Calculated properties

compound	space group	functional	remark	result	measured
Be2GeO4	P21/c	r²SCAN	-	a-axis lattice thermal conductivity at room temperature (r2SCAN, phonon BTE) 27.85 W/(m·K); b-axis lattice thermal conductivity at room temperature from the Boltzmann transport equation with r2SCAN 36.88 W/(m·K); r2SCAN BTE lattice thermal conductivity along c at room temperature 21.16 W/(m·K); mean free path above which phonons carry half of the heat at room temperature (Boltzmann transport, r²SCAN) 161.2 nm; directionally averaged lattice thermal conductivity κl at room temperature for a monoisotopic composition (Peierls–Boltzmann equation, r2SCAN) 29.37 W/(m·K); relative weight of four-phonon processes in the scattering of heat-conducting phonons at room temperature (r2SCAN Boltzmann transport) 2.6 %	-
tetragonal BeGeP2	P-4m2	r²SCAN	-	a-axis lattice thermal conductivity at room temperature (r2SCAN, phonon BTE) 96.76 W/(m·K); b-axis lattice thermal conductivity at room temperature from the Boltzmann transport equation with r2SCAN 96.76 W/(m·K); r2SCAN BTE lattice thermal conductivity along c at room temperature 59.07 W/(m·K); mean free path above which phonons carry half of the heat at room temperature (Boltzmann transport, r²SCAN) 250.9 nm; directionally averaged lattice thermal conductivity κl at room temperature for a monoisotopic composition (Peierls–Boltzmann equation, r2SCAN) 112.92 W/(m·K); relative weight of four-phonon processes in the scattering of heat-conducting phonons at room temperature (r2SCAN Boltzmann transport) 5.7 %	-
tetragonal Ga2Te5 (digallium pentatelluride)	I4/m	r²SCAN+rVV10	-	a-axis lattice thermal conductivity at room temperature (r2SCAN, phonon BTE) 2.54 W/(m·K); b-axis lattice thermal conductivity at room temperature from the Boltzmann transport equation with r2SCAN 2.54 W/(m·K); r2SCAN BTE lattice thermal conductivity along c at room temperature 4.28 W/(m·K); mean free path above which phonons carry half of the heat at room temperature (Boltzmann transport, r²SCAN) 55.5 nm; directionally averaged lattice thermal conductivity κl at room temperature for a monoisotopic composition (Peierls–Boltzmann equation, r2SCAN) 3.18 W/(m·K); relative weight of four-phonon processes in the scattering of heat-conducting phonons at room temperature (r2SCAN Boltzmann transport) 7.3 %	-
monoclinic Sr4Ag2HgCd3V6O24	C2/c	r²SCAN	-	a-axis lattice thermal conductivity at room temperature (r2SCAN, phonon BTE) 0.91 W/(m·K); b-axis lattice thermal conductivity at room temperature from the Boltzmann transport equation with r2SCAN 1.05 W/(m·K); r2SCAN BTE lattice thermal conductivity along c at room temperature 1.10 W/(m·K); mean free path above which phonons carry half of the heat at room temperature (Boltzmann transport, r²SCAN) 2.5 nm; directionally averaged lattice thermal conductivity κl at room temperature for a monoisotopic composition (Peierls–Boltzmann equation, r2SCAN) 1.02 W/(m·K); relative weight of four-phonon processes in the scattering of heat-conducting phonons at room temperature (r2SCAN Boltzmann transport) 19.0 %	-
tetragonal MgZnSe2	P-4m2	r²SCAN+rVV10	-	a-axis lattice thermal conductivity at room temperature (r2SCAN, phonon BTE) 15.88 W/(m·K); b-axis lattice thermal conductivity at room temperature from the Boltzmann transport equation with r2SCAN 15.88 W/(m·K); r2SCAN BTE lattice thermal conductivity along c at room temperature 13.99 W/(m·K); mean free path above which phonons carry half of the heat at room temperature (Boltzmann transport, r²SCAN) 104.1 nm; directionally averaged lattice thermal conductivity κl at room temperature for a monoisotopic composition (Peierls–Boltzmann equation, r2SCAN) 16.21 W/(m·K); relative weight of four-phonon processes in the scattering of heat-conducting phonons at room temperature (r2SCAN Boltzmann transport) 18.0 %	-
HgIn4P4S	R3m	r²SCAN+rVV10	-	a-axis lattice thermal conductivity at room temperature (r2SCAN, phonon BTE) 6.45 W/(m·K); b-axis lattice thermal conductivity at room temperature from the Boltzmann transport equation with r2SCAN 6.45 W/(m·K); r2SCAN BTE lattice thermal conductivity along c at room temperature 1.47 W/(m·K); mean free path above which phonons carry half of the heat at room temperature (Boltzmann transport, r²SCAN) 27.5 nm; directionally averaged lattice thermal conductivity κl at room temperature for a monoisotopic composition (Peierls–Boltzmann equation, r2SCAN) 4.81 W/(m·K); relative weight of four-phonon processes in the scattering of heat-conducting phonons at room temperature (r2SCAN Boltzmann transport) 24.5 %	-
orthorhombic HgCd2ZnSe4	Pmn21	r²SCAN+rVV10	-	a-axis lattice thermal conductivity at room temperature (r2SCAN, phonon BTE) 1.36 W/(m·K); b-axis lattice thermal conductivity at room temperature from the Boltzmann transport equation with r2SCAN 1.18 W/(m·K); r2SCAN BTE lattice thermal conductivity along c at room temperature 1.29 W/(m·K); mean free path above which phonons carry half of the heat at room temperature (Boltzmann transport, r²SCAN) 36.3 nm; directionally averaged lattice thermal conductivity κl at room temperature for a monoisotopic composition (Peierls–Boltzmann equation, r2SCAN) 1.29 W/(m·K); 4ph share of heat-carrying phonon scattering at room temperature in vdW-corrected r2SCAN 30 %	-
monoclinic ZnPbP8	P21/m	r²SCAN	-	a-axis lattice thermal conductivity at room temperature (r2SCAN, phonon BTE) 2.82 W/(m·K); b-axis lattice thermal conductivity at room temperature from the Boltzmann transport equation with r2SCAN 4.05 W/(m·K); r2SCAN BTE lattice thermal conductivity along c at room temperature 5.36 W/(m·K); mean free path above which phonons carry half of the heat at room temperature (Boltzmann transport, r²SCAN) 132.9 nm; directionally averaged lattice thermal conductivity κl at room temperature for a monoisotopic composition (Peierls–Boltzmann equation, r2SCAN) 4.25 W/(m·K); relative weight of four-phonon processes in the scattering of heat-conducting phonons at room temperature (r2SCAN Boltzmann transport) 6.5 %	-
monoclinic ZnSb2	C2/c	r²SCAN	without scattering by electrons	a-axis lattice thermal conductivity at room temperature (r2SCAN, phonon BTE) 9.64 W/(m·K); b-axis lattice thermal conductivity at room temperature from the Boltzmann transport equation with r2SCAN 9.17 W/(m·K); r2SCAN BTE lattice thermal conductivity along c at room temperature 8.57 W/(m·K); directionally averaged lattice thermal conductivity κl at room temperature for a monoisotopic composition (Peierls–Boltzmann equation, r2SCAN) 9.24 W/(m·K); max. principal κL (300 K, BTE, r2SCAN) 9.66 W/(m·K)	-
TlAl3Te5	P21	r²SCAN	-	a-axis lattice thermal conductivity at room temperature (r2SCAN, phonon BTE) 0.38 W/(m·K); b-axis lattice thermal conductivity at room temperature from the Boltzmann transport equation with r2SCAN 0.49 W/(m·K); r2SCAN BTE lattice thermal conductivity along c at room temperature 0.21 W/(m·K); mean free path above which phonons carry half of the heat at room temperature (Boltzmann transport, r²SCAN) 2.5 nm; directionally averaged lattice thermal conductivity κl at room temperature for a monoisotopic composition (Peierls–Boltzmann equation, r2SCAN) 0.36 W/(m·K); relative weight of four-phonon processes in the scattering of heat-conducting phonons at room temperature (r2SCAN Boltzmann transport) 26.1 %	-
orthorhombic GaAl4P5	Imm2	r²SCAN+rVV10	-	a-axis lattice thermal conductivity at room temperature (r2SCAN, phonon BTE) 55.53 W/(m·K); b-axis lattice thermal conductivity at room temperature from the Boltzmann transport equation with r2SCAN 33.41 W/(m·K); r2SCAN BTE lattice thermal conductivity along c at room temperature 42.39 W/(m·K); mean free path above which phonons carry half of the heat at room temperature (Boltzmann transport, r²SCAN) 321.5 nm; directionally averaged lattice thermal conductivity κl at room temperature for a monoisotopic composition (Peierls–Boltzmann equation, r2SCAN) 44.48 W/(m·K); relative weight of four-phonon processes in the scattering of heat-conducting phonons at room temperature (r2SCAN Boltzmann transport) 6.1 %	-
LSO (LSO)	-	r²SCAN	-	a-axis lattice thermal conductivity at room temperature (r2SCAN, phonon BTE) 3.66 W/(m·K); b-axis lattice thermal conductivity at room temperature from the Boltzmann transport equation with r2SCAN 3.71 W/(m·K); r2SCAN BTE lattice thermal conductivity along c at room temperature 3.40 W/(m·K); mean free path above which phonons carry half of the heat at room temperature (Boltzmann transport, r²SCAN) 35.4 nm; directionally averaged lattice thermal conductivity κl at room temperature for a monoisotopic composition (Peierls–Boltzmann equation, r2SCAN) 3.53 W/(m·K); relative weight of four-phonon processes in the scattering of heat-conducting phonons at room temperature (r2SCAN Boltzmann transport) 6.7 %	thermal conductivity 5.3 W/(m K) (monoclinic C, single crystal)
half-Heusler titanium cobalt antimonide	F-43m	r²SCAN	-	a-axis lattice thermal conductivity at room temperature (r2SCAN, phonon BTE) 24.97 W/(m·K); b-axis lattice thermal conductivity at room temperature from the Boltzmann transport equation with r2SCAN 24.97 W/(m·K); r2SCAN BTE lattice thermal conductivity along c at room temperature 24.97 W/(m·K); mean free path above which phonons carry half of the heat at room temperature (Boltzmann transport, r²SCAN) 88.6 nm; directionally averaged lattice thermal conductivity κl at room temperature for a monoisotopic composition (Peierls–Boltzmann equation, r2SCAN) 25.54 W/(m·K); relative weight of four-phonon processes in the scattering of heat-conducting phonons at room temperature (r2SCAN Boltzmann transport) 3.1 %	thermal conductivity 25 W/(m K) (300 K), thermal conductivity 19 W/(m K) (polycrystal, 295 K)
verbeekite (palladium diselenide)	-	r²SCAN	-	a-axis lattice thermal conductivity at room temperature (r2SCAN, phonon BTE) 8.51 W/(m·K); b-axis lattice thermal conductivity at room temperature from the Boltzmann transport equation with r2SCAN 4.93 W/(m·K); r2SCAN BTE lattice thermal conductivity along c at room temperature 10.96 W/(m·K); mean free path above which phonons carry half of the heat at room temperature (Boltzmann transport, r²SCAN) 47.9 nm; directionally averaged lattice thermal conductivity κl at room temperature for a monoisotopic composition (Peierls–Boltzmann equation, r2SCAN) 8.61 W/(m·K); relative weight of four-phonon processes in the scattering of heat-conducting phonons at room temperature (r2SCAN Boltzmann transport) 8.0 %	PdSe2 (Pbca): thermal conductivity 25.35 W/(m K) (nanostructure, 7.2 nm, in the basal plane, 295 K, micro-Raman thermometry)
ScSbO4	Pnc2	r²SCAN	-	a-axis lattice thermal conductivity at room temperature (r2SCAN, phonon BTE) 17.58 W/(m·K); b-axis lattice thermal conductivity at room temperature from the Boltzmann transport equation with r2SCAN 19.70 W/(m·K); r2SCAN BTE lattice thermal conductivity along c at room temperature 18.20 W/(m·K); mean free path above which phonons carry half of the heat at room temperature (Boltzmann transport, r²SCAN) 72.6 nm; directionally averaged lattice thermal conductivity κl at room temperature for a monoisotopic composition (Peierls–Boltzmann equation, r2SCAN) 18.58 W/(m·K); relative weight of four-phonon processes in the scattering of heat-conducting phonons at room temperature (r2SCAN Boltzmann transport) 2.1 %	-
monoclinic Ga4SnO8	C2/m	r²SCAN	-	a-axis lattice thermal conductivity at room temperature (r2SCAN, phonon BTE) 8.95 W/(m·K); b-axis lattice thermal conductivity at room temperature from the Boltzmann transport equation with r2SCAN 20.32 W/(m·K); r2SCAN BTE lattice thermal conductivity along c at room temperature 12.03 W/(m·K); mean free path above which phonons carry half of the heat at room temperature (Boltzmann transport, r²SCAN) 56.4 nm; directionally averaged lattice thermal conductivity κl at room temperature for a monoisotopic composition (Peierls–Boltzmann equation, r2SCAN) 13.99 W/(m·K); relative weight of four-phonon processes in the scattering of heat-conducting phonons at room temperature (r2SCAN Boltzmann transport) 5.0 %	-
LiVS2	P31m	r²SCAN	without scattering by spins	a-axis lattice thermal conductivity at room temperature (r2SCAN, phonon BTE) 5.50 W/(m·K); b-axis lattice thermal conductivity at room temperature from the Boltzmann transport equation with r2SCAN 5.50 W/(m·K); r2SCAN BTE lattice thermal conductivity along c at room temperature 1.59 W/(m·K); directionally averaged lattice thermal conductivity κl at room temperature for a monoisotopic composition (Peierls–Boltzmann equation, r2SCAN) 4.21 W/(m·K); max. principal κL (300 K, BTE, r2SCAN) 5.50 W/(m·K)	-
GaAl4Sb5	Imm2	r²SCAN+rVV10	-	a-axis lattice thermal conductivity at room temperature (r2SCAN, phonon BTE) 41.83 W/(m·K); b-axis lattice thermal conductivity at room temperature from the Boltzmann transport equation with r2SCAN 32.62 W/(m·K); r2SCAN BTE lattice thermal conductivity along c at room temperature 36.63 W/(m·K); mean free path above which phonons carry half of the heat at room temperature (Boltzmann transport, r²SCAN) 757.1 nm; directionally averaged lattice thermal conductivity κl at room temperature for a monoisotopic composition (Peierls–Boltzmann equation, r2SCAN) 37.75 W/(m·K); relative weight of four-phonon processes in the scattering of heat-conducting phonons at room temperature (r2SCAN Boltzmann transport) 16.5 %	-
ilmenite-type zinc metasilicate	R-3	r²SCAN	-	a-axis lattice thermal conductivity at room temperature (r2SCAN, phonon BTE) 14.60 W/(m·K); b-axis lattice thermal conductivity at room temperature from the Boltzmann transport equation with r2SCAN 14.60 W/(m·K); r2SCAN BTE lattice thermal conductivity along c at room temperature 8.47 W/(m·K); mean free path above which phonons carry half of the heat at room temperature (Boltzmann transport, r²SCAN) 47.6 nm; directionally averaged lattice thermal conductivity κl at room temperature for a monoisotopic composition (Peierls–Boltzmann equation, r2SCAN) 12.86 W/(m·K); relative weight of four-phonon processes in the scattering of heat-conducting phonons at room temperature (r2SCAN Boltzmann transport) 8.4 %	-
Li2BeGeS4	C2221	r²SCAN	-	a-axis lattice thermal conductivity at room temperature (r2SCAN, phonon BTE) 5.03 W/(m·K); b-axis lattice thermal conductivity at room temperature from the Boltzmann transport equation with r2SCAN 4.19 W/(m·K); r2SCAN BTE lattice thermal conductivity along c at room temperature 5.85 W/(m·K); mean free path above which phonons carry half of the heat at room temperature (Boltzmann transport, r²SCAN) 67.3 nm; directionally averaged lattice thermal conductivity κl at room temperature for a monoisotopic composition (Peierls–Boltzmann equation, r2SCAN) 5.08 W/(m·K); relative weight of four-phonon processes in the scattering of heat-conducting phonons at room temperature (r2SCAN Boltzmann transport) 10.5 %	-
tetragonal Be2NiO3	P-4m2	r²SCAN	-	a-axis lattice thermal conductivity at room temperature (r2SCAN, phonon BTE) 136.79 W/(m·K); b-axis lattice thermal conductivity at room temperature from the Boltzmann transport equation with r2SCAN 136.79 W/(m·K); r2SCAN BTE lattice thermal conductivity along c at room temperature 41.37 W/(m·K); mean free path above which phonons carry half of the heat at room temperature (Boltzmann transport, r²SCAN) 71.1 nm; directionally averaged lattice thermal conductivity κl at room temperature for a monoisotopic composition (Peierls–Boltzmann equation, r2SCAN) 116.23 W/(m·K); relative weight of four-phonon processes in the scattering of heat-conducting phonons at room temperature (r2SCAN Boltzmann transport) 2.9 %	-
tetragonal BaMn2As2 (barium manganese arsenide)	I4/mmm	r²SCAN	without scattering by spins	a-axis lattice thermal conductivity at room temperature (r2SCAN, phonon BTE) 4.81 W/(m·K); b-axis lattice thermal conductivity at room temperature from the Boltzmann transport equation with r2SCAN 4.81 W/(m·K); r2SCAN BTE lattice thermal conductivity along c at room temperature 2.59 W/(m·K); directionally averaged lattice thermal conductivity κl at room temperature for a monoisotopic composition (Peierls–Boltzmann equation, r2SCAN) 4.08 W/(m·K); max. principal κL (300 K, BTE, r2SCAN) 4.81 W/(m·K)	-
trigonal BaCu2GeSe4	P3121	r²SCAN+rVV10	-	a-axis lattice thermal conductivity at room temperature (r2SCAN, phonon BTE) 1.58 W/(m·K); b-axis lattice thermal conductivity at room temperature from the Boltzmann transport equation with r2SCAN 1.58 W/(m·K); r2SCAN BTE lattice thermal conductivity along c at room temperature 1.69 W/(m·K); mean free path above which phonons carry half of the heat at room temperature (Boltzmann transport, r²SCAN) 71.2 nm; directionally averaged lattice thermal conductivity κl at room temperature for a monoisotopic composition (Peierls–Boltzmann equation, r2SCAN) 1.62 W/(m·K); relative weight of four-phonon processes in the scattering of heat-conducting phonons at room temperature (r2SCAN Boltzmann transport) 7.3 %	-
monoclinic Ba3LaAlGeO8	P21	r²SCAN	-	a-axis lattice thermal conductivity at room temperature (r2SCAN, phonon BTE) 1.13 W/(m·K); b-axis lattice thermal conductivity at room temperature from the Boltzmann transport equation with r2SCAN 1.10 W/(m·K); r2SCAN BTE lattice thermal conductivity along c at room temperature 0.91 W/(m·K); mean free path above which phonons carry half of the heat at room temperature (Boltzmann transport, r²SCAN) 9.7 nm; directionally averaged lattice thermal conductivity κl at room temperature for a monoisotopic composition (Peierls–Boltzmann equation, r2SCAN) 1.05 W/(m·K); relative weight of four-phonon processes in the scattering of heat-conducting phonons at room temperature (r2SCAN Boltzmann transport) 20.7 %	-